| Compound | Space group | System | measured | Method | Calculated energy gap [eV] |
|---|---|---|---|---|---|
| GaAlAs2 | Cm | [100] axis strained uniaxially by -0.8% | - | PW91 | 1.11 |
| ZnHfO3 | Cm | - | - | HSE03 | 4.06 |
| In2GaAlP4 | P3m1 | - | Al0.25Ga0.25In0.5P (alloy, F-43m): band gap 2.25 eV (disordered alloy, at direct-indirect crossover composition) | HSE06 | 1.47 |
| lanthanum gallate (LaGaO3) | Imma | ε = +1.5% along [001], all other strain components zero | unstrained LaGaO3 (Pnma): band gap 4.4 eV | PBE+D3 | 3.00 |